Computed values

We ran DFT (PBEsol) on a neutral Cu vacancy (12-fold site) in Ag7Cu3 in R-3m (40-atom cell) and found that its density of electronic states g(E) within roughly 0.4 eV on either side of the Fermi level is 0.282 states/eV per atom. When ZrCo4Au in F-43m is calculated with DFT (LDA), the density of electronic states g(E) within roughly 0.4 eV on either side of the Fermi level is 1.370 states/eV per atom, the spin polarisation near the Fermi level is -62.58 % and the maximum site-projected spin moment is 1.242 μ_B. When the (311) surface of VIr3 in Pm-3m (5.7 Å film) is calculated with DFT (LDA), the density of electronic states g(E) within roughly 0.2 eV on either side of the Fermi level is 1.201 states/eV per atom. When 3R β-CuCNS in R3m, no. 160 is calculated with r2SCAN+rVV10, the calculated widest band gap in the vicinity of the Fermi level is 2.373 eV and the calculated highest occupied to lowest unoccupied eigenvalue gap is 2.373 eV. When it is measured, the optical gap is 3.6 eV (β, p-type, absorption edge at 345 nm, diffuse reflectance). We ran PET-OMat-S (machine-learned potential) on BaCaIrGa in R3m, no. 160 and found that its ΔHf is -0.42 eV per atom. We ran DFT (PBEsol) on a (101̄0)-oriented surface of Au₅Ag in P6̄2m, no. 189 (slab thickness = 17.2 Å) and found that its surface energy σ is 1.23 J m⁻². We ran r2SCAN+rVV10 on a platinum dopant on a nickel site (Pt_Ni) in NbIrNiZn in I4̄m2, no. 119 (1 in every 8 substituted) (remark: doubtful: the average over energy may be far from the value at the Fermi level itself, and can even change the other way) and found that its density of electronic states g(E) within roughly 0.4 eV on either side of the Fermi level is 0.522 states/eV per atom. We ran hybrid DFT (HSE06) on Ir₂SbAsTe₂ in P2₁, no. 4 and found that its calculated band gap Eg is 1.19 eV. When a palladium dopant on a rhodium site (Pd_Rh) in AgRhF₄ in Cmmm, no. 65 (12.5% Pd-doped) is calculated with DFT (r2SCAN), the calculated widest band gap in the vicinity of the Fermi level is 0.245 eV and the calculated highest occupied to lowest unoccupied eigenvalue gap is 0.197 eV. When the (110) surface of Co2Si in Pnma (4.4 Å film) is calculated with DFT (PBEsol), the net spin moment is 0.60 μB/atom. We ran DFT (LDA) on neutral copper on the aluminum site (Cu_Al) (next to 6 Al, 3 Co and 3 Cu) in CoCuAl₄ in P3m1, no. 156 (24-atom supercell) and found that its density of electronic states g(E) within roughly 0.4 eV on either side of the Fermi level is 0.523 states/eV per atom, its spin polarisation near the Fermi level is -10.27 % and its maximum site-projected spin moment is 0.558 μ_B. We ran r2SCAN+rVV10 on cubic potassium copper fluoride and found that its density of electronic states g(E) within roughly 0.4 eV on either side of the Fermi level is 0.338 states/eV per atom. We ran MGGAC on neutral interstitial boron (Bᵢ) in Hf₃GaN₂ in P6₃/mmc, no. 194 (48-atom supercell) and found that its density of electronic states g(E) within roughly 0.4 eV on either side of the Fermi level is 0.268 states/eV per atom. We ran DD-RSH-CAM on Mg2Cd2S2TeSe in Pm and found that its calculated band gap Eg is 2.51 eV. We ran HSE12s on a (112̄0)-oriented surface of ordered Sr₀.₅Ca₀.₅AuSn in P3̄m1, no. 164 (slab thickness = 7.2 Å) (remark: doubtful: it includes the strain energy of another functional's geometry) and found that its surface energy σ is 0.88 J m⁻². We ran OFR2 on the (100) surface of CaGa3Al in I4mm (13.0 Å film) and found that its density of electronic states g(E) within roughly 0.2 eV on either side of the Fermi level is 0.311 states/eV per atom. When a neutral carbon-site vacancy (V_C) in ScTi₂InC in P4/mmm, no. 123 (30-site supercell, all Δμ = 0 relative to the elemental phases) is calculated with DFT (LDA) (remark: doubtful: it includes the strain energy of another functional's geometry), the formation energy E_f is 2.92 eV. We ran v2-sregTM on a neutral silicon-site vacancy (V_Si) (site 1 of 2) in JBW-type silica (36-atom supercell) and found that its calculated widest band gap in the vicinity of the Fermi level is 3.915 eV and its calculated highest occupied to lowest unoccupied eigenvalue gap is 0.151 eV. When undoped SiO2 (phase not stated) is measured, the band gap is 9.0 eV (300 K). We ran RS-DDH on KSnFBr₂ in P2₁/m, no. 11 and found that its calculated widest band gap in the vicinity of the Fermi level is 4.546 eV and its calculated highest occupied to lowest unoccupied eigenvalue gap is 4.546 eV. When a zinc dopant on a gold site (Zn_Au) in LaAu₂Ge₂ in I4/mmm, no. 139 (1 in every 10 substituted) is calculated with vdW-DF2, the density of electronic states g(E) within roughly 0.4 eV on either side of the Fermi level is 0.309 states/eV per atom. We ran DFT (r2SCAN) on the (100) surface of MnGaAl2 in I4/mmm (5.6 Å film) (remark: doubtful: two programs disagree under PBEsol) and found that its spin polarisation near the Fermi level is -29.22 %. When Sn substituting for In (site 1 of 7) in Ti5In11 in P4mm (1 in 22) is calculated with DFT (r2SCAN), the length of lattice vector a is 4.244 angstrom, the unit-cell edge length c is 18.21 angstrom, the average bond length at the dopant site (12 nearest neighbors) is 3.130 angstrom and the ΔV_atom/V_atom is 0.187 %. We ran MACE-MPA-0 (machine-learned potential) on ScNiPt₃Au in R3m, no. 160 (remark: doubtful: the cell and its end members may not have kept one structure) and found that its energy of mixing ΔE_mix (reference states: ScNi₄Au and ScPt₄Au, both in space group F4̄3m) is -54.80 meV per atom. We ran MACE-MPA-0 (machine-learned potential) on cobalt antimony sulfide in P2₁/c, no. 14 and found that its volume is 16.8 Å³/atom. Experiment gives CoSbS (Pmn21) a volume of 17.15 Å³/atom (diffraction).